Calculated properties

- MgPd2Ag (space group I4/mmm, no. 139): r2SCAN meta-GGA calculated bandgap energy 0.0 eV
- cubic BaZrO3 (space group Pm-3m, no. 221): DD-r²SCANH with spin-orbit coupling calculated bandgap energy 5.6 eV [experimental value: band gap 5.1 eV (powder, UV-vis diffuse reflectance)]